Computed values

Q: What does GGA-PBEsol give for an isolated sheet of Ge1 Sc2 Te4?
A: The ionization potential is 5.29 eV.

Task: estimate the LDA result for pyrargyrite Ag₃SbS₃ ((0001) plane strained biaxially by +2.4%).
Answer: lattice constant a 10.69 Å, lattice constant c 8.697 Å, density 6.268 g/cm³, mean distance to the nearest neighbour 2.411 Å, shortest distance from Ag to its first shell of neighbours 2.396 Å and longest distance from Ag to its first shell of neighbours 2.617 Å
As measured, unstrained Ag3SbS3 (R3c) has a = 11.047, c = 8.719 Å. As measured, unstrained Ag3SbS3 (pyrargyrite, R3c) has a density of 5.82 g/cm³.

Q: What does GLLB-SC give for SnSi5Ge6 in P-4m2 (+3.38% shear strain between [110] and [001])?
A: The hole mass (harmonic mean over directions) is 0.134 m_e.

Task: estimate the r²SCAN result for C2 Si1 Ti3 in P6₃/mmc, #194 (under uniaxial strain of -0.5% in the [11̄00] direction).
Answer: lattice constant a 3.060 Å, lattice constant c 17.71 Å, density 4.512 g/cm³, mean distance to the nearest neighbour 2.203 Å, shortest distance from C to its first shell of neighbours 2.085 Å and longest distance from C to its first shell of neighbours 2.188 Å
Experimentally, unstrained C2 Si1 Ti3 (P63/mmc) has a = 3.066 Å (powder, X-ray diffraction) and a density of 4.52 g/cm³ (theoretical (X-ray) density).

Q: What does GGA-PBEsol give for HfZr₂NbN₄ (hafnium zirconium niobium nitride) in Cmmm, #65 (+2.25% equibiaxial strain in (001), other strain components zero)?
A: The density of states within about 0.2 eV of the Fermi level is 0.375 states/eV per atom, the energy relative to the unstrained cell is 22.34 meV/atom and the mean in-plane stress, positive in tension is 13.60 GPa.

Q: What does r²SCAN give for ordered Ta₀.₅Nb₀.₅VO₅ in Pm, #6 (remark: doubtful: two programs disagree under PBEsol)?
A: The shortest distance from V to its first shell of neighbours is 1.585 Å.

Q: What does PBE+D3(BJ) give for PtTe₂ (platinum telluride) in P3̄m1, #164?
A: The volume is 24.1 Å³ per atom.
In the lab, it shows a volume of 24.43 Å³/atom (diffraction).

Q: What does GGA-PBEsol give for Ca5Ga2As6 in Pbam (remark: doubtful: it includes the strain energy of another functional's geometry)?
A: The formation energy is -0.95 eV per atom.

Task: estimate the HSE06@PBE result for ordered W₀.₅Mo₀.₅SeTe in P6̄m2, #187 ((0001) plane strained biaxially by +0.5%) (remark: doubtful: the step to a band edge, which was taken from another method's bands, may not hold here).
Answer: computed band gap 1.22 eV

Q: What does r²SCAN give for NaLaTi₂O₆ (sodium lanthanum titanium oxide) in P4/mmm, #123 (remark: doubtful)?
A: The hole mass (harmonic mean over directions) is 1.231 m_e.

Q: What does GW (G0W0@PBE) give for ordered Mg₀.₅Zn₀.₅HfO₃ in R3, #146?
A: The computed smallest direct gap is 5.625 eV.

Q: What does GGA-PBEsol give for intermetallic LiCdSn in P6₃/mmc, #194 (keeping the LiMgSn lattice)?
A: The mean distance to the nearest neighbour is 2.922 Å and the mean distance from the Cd site to its 11 nearest neighbours is 3.097 Å.

Task: estimate the r²SCAN result for Ta2Nb2CN3 in I4/mmm (at 5 GPa).
Answer: change in volume -1.462 %

Q: What does GGA-PBEsol give for Al4PAs3 in R3m?
A: The density is 3.387 g/cm³, the mean distance to the nearest neighbour is 2.423 Å, the lattice constant a is 3.980 Å, the lattice constant c is 38.99 Å and the mean distance from the Al site to its 4 nearest neighbours is 2.437 Å.

Q: What does HSE06@PBE give for ordered Sn₀.₂₅Ge₀.₇₅Se₀.₇₅Te₀.₂₅ in Pm, #6?
A: The computed band gap is 0.67 eV.

Task: estimate the revPBE result for Pt5NiSi3 in Amm2.
Answer: density of states within about 0.2 eV of the Fermi level 0.218 states/eV per atom

Task: estimate the PBE+D3(BJ) result for Al1 B7 P8 in P6̄m2, #187 (external pressure of 4 GPa).
Answer: volume 14.6 Å³ per atom

Q: What does PBE+U give for Ba2CaCr2O7 in Cmcm?
A: The net magnetic moment is 0.33 μB per atom.

Task: estimate the LDA result for AlB2-type MgB2 in P6/mmm.
Answer: bulk modulus 161 GPa
In the lab, it shows a bulk modulus of 151 GPa (X-ray powder diffraction in diamond anvil cell).

Task: estimate the Stillinger-Weber (force field) result for ordered Cd₀.₅Hg₀.₅S₀.₅Te₀.₅ in R3m, #160 ((0001) plane strained biaxially by -3%).
Answer: energy relative to the unstrained cell 14.78 meV/atom and mean in-plane stress, positive in tension -2.784 GPa

Task: estimate the revPBE result for intermetallic TiTaMo₆ in P4/mmm, #123.
Answer: density of states within about 0.2 eV of the Fermi level 0.581 states/eV per atom

Q: What does GGA-PBE give for CaPbTi₂O₆ (calcium lead titanium oxide) in Pmm2, #25?
A: The computed smallest direct gap is 2.923 eV.

Task: estimate the r²SCAN result for intermetallic CoAl in R3̄m, #166.
Answer: density of states within about 0.2 eV of the Fermi level 0.649 states/eV per atom, mean Fermi velocity 4.025 10⁵ m/s, spin polarisation near the Fermi level -49.05 % and largest spin moment on one atom 1.452 μB

Q: What does vdW-DF-cx give for ordered ScIn₀.₅Ga₀.₅Se₃ in R3, #146?
A: The lowest optical phonon at the zone centre (negative if imaginary) is 58.15 cm⁻¹.

Q: What does GGA-PBEsol give for ordered Zn₀.₅Cd₀.₅In₂O₄ in F4̄3m, #216?
A: The computed band gap is 1.11 eV.

Q: What does GGA-PBEsol give for TiVSi₄ (titanium vanadium silicide) in Amm2, #38 ((010) plane strained biaxially by +2.4%)?
A: The volume is 13.7 Å³ per atom.

Q: What does HSE give for zinc-blende CuCl (under uniaxial strain of +2% in the [001] direction)?
A: The computed smallest direct gap is 2.432 eV.
In the lab, unstrained CuCl (F-43m) shows a band gap of 3.4 eV (0 K).

Task: estimate the WC result for an isolated sheet of Hf3 S4 Se2 (remark: doubtful).
Answer: ionization potential 5.91 eV

Task: estimate the vdW-DF-cx result for ordered MoS₀.₇₅Se₀.₇₅Te₀.₅ in Pm, #6.
Answer: computed smallest direct gap 1.008 eV

Q: What does GGA-PBE give for Co₃NiSi₈ (cobalt nickel silicide) in Cmmm, #65 (under uniaxial strain of -1% in the [100] direction)?
A: The density of states within about 0.4 eV of the Fermi level is 0.282 states/eV per atom, the energy relative to the unstrained cell is 0.777 meV/atom and the uniaxial stress, positive in tension is -1.851 GPa.

Q: What does GGA-PBEsol give for CoCu5Sn6 in P-3m1 (+2% uniaxial strain along [1-100])?
A: The density of states within about 0.4 eV of the Fermi level is 0.466 states/eV per atom, the energy relative to the unstrained cell is 2.069 meV/atom and the uniaxial stress, positive in tension is 1.573 GPa.

Q: What does RPBE give for ordered Mg₀.₅Zn₀.₅O in R3̄m, #166 ((0001) plane strained biaxially by +2%)?
A: The volume is 10.6 Å³ per atom.